Simulation summary

According to GGA-PBEsol, Ru2RhCo [Pmm2, no. 25] (biaxially strained by +1% in the (001) plane) has a calculated energy band gap of 0.00 eV. According to GGA-PBE, CdSc2Te4 [I-4, no. 82] (uniaxial [001] strain of -3%) has a calculated energy band gap of 1.41 eV. According to DFT-LDA, WReS2Se2 [P-6m2, no. 187] (under 4 GPa pressure) has a calculated energy band gap of 0.00 eV. At the GGA-PBEsol level, Si6Ge5Sn [P3m1, no. 156] (uniaxial [0001] strain of +1%) shows a calculated energy band gap of 0.00 eV. According to HSE06 hybrid DFT, Ge2STe [Pm] (+1.6% biaxial strain in the (001) plane, other dimensions held) has a calculated energy band gap of 0.55 eV. According to revPBE+D3, Cd2ZnS2Se [P3m1, no. 156] (uniaxial [11-20] strain of +1.2%) has a calculated energy band gap of 1.12 eV. When unstrained ZnS0.5Te0.5 (alloy) is measured, the band gap is 2.36 eV. At the GGA-PBE level, ordered ZnS0.5Te0.5 [P3m1, no. 156] (uniaxial [1-100] strain of -0.75%) shows a calculated energy band gap of 0.26 eV. According to GGA-PBE, AgCd2InSe4 [Cm, no. 8] has a calculated energy band gap of 0.00 eV. At the GGA-PBE level, Mn3AlC [Pm-3m] (spins ferromagnetic) shows a calculated energy band gap of 0.00 eV. According to r2SCAN+rVV10, SnSb2Te4 [R-3m, no. 166] has a calculated energy band gap of 0.19 eV. In the lab, LaLuO3 (Pnma) shows an optical gap of 5.6 eV (at an unstated temperature, on a single crystal). According to HSE06@PBE, LaLuO3 [P-3m1, no. 164] has a calculated energy band gap of 5.42 eV. In experiments on unstrained AlP (F-43m), the band gap is 2.5 eV (0 K). At the PBEsol+D3(BJ) level, zincblende AlP (biaxially strained by -1.6% in the (001) plane) shows a calculated energy band gap of 1.26 eV. At the HSE06 hybrid DFT level, HfC [P-6m2, no. 187] shows a calculated energy band gap of 0.00 eV. Experiment gives In0.5Ga0.5P (alloy, F-43m) a band gap of 1.9 eV (295 K). According to GW (G₀W₀@PBE), ordered In0.5Ga0.5P [P3m1, no. 156] has a calculated energy band gap of 1.13 eV. According to HSE06@PBE, HfZrSn2S8 [P3m1, no. 156] (biaxially strained by -0.8% in the (0001) plane) has a calculated energy band gap of 1.88 eV. Experiment gives unstrained AuZn (CsCl type, Pm-3m) a band gap of 0 eV (a metal, no gap). At the r2SCAN meta-GGA level, B2 AuZn (biaxially strained by +2% in the (001) plane) shows a calculated energy band gap of 0.00 eV.